DFT results

optB88-vdW predicts that NaFeSn₂O₆ (C2/c, no. 15) ((001) in-plane biaxial strain of -1.6%) (remark: not the ground state) has a computed energy band gap of 0.46 eV. HSE06@PBE predicts that Ni2In-type Rb₂S (P6₃/mmc, no. 194) has a computed energy band gap of 3.17 eV. GW (G0W0 from PBE) gives AuAlAsCl (R3m, no. 160) a computed energy band gap of 1.83 eV. B3LYP gives ordered ZnSe₀.₅Te₀.₅ (R3m, no. 160) a computed energy band gap of 1.69 eV. Experimentally, ZnSe0.5Te0.5 (alloy, F-43m) has a band gap of 2.3 eV. HSE06 gives ordered W₀.₅Mo₀.₅SSe (P3m1, no. 156) (ε_biax = -4.5% in the (0001) plane, all other strains zero) a computed energy band gap of 1.21 eV. Measurements on W0.5Mo0.5SSe (alloy, P63/mmc) find an optical gap of 1.74 eV (nanostructure, UV-Vis absorbance). HSE06@PBE gives ordered Sn₀.₅Ge₀.₅Se₀.₂₅Te₀.₇₅ (Pm, no. 6) a computed energy band gap of 0.48 eV. LDA predicts that In₂GaP₃ (Imm2, no. 44) has a computed energy band gap of 0.84 eV. LDA gives a sheet of In2GaSb3Se9 a computed energy band gap of 0.72 eV.